1. silver indium telluride [No. 122]: r²SCAN+rVV10 E_form -0.33 eV atom⁻¹ [experiment: formation enthalpy = -115 kJ/mol (at 298 K, by electromotive force measurements)]
2. Ho2CrO6 [No. 142]: r2SCAN E_form -3.04 eV atom⁻¹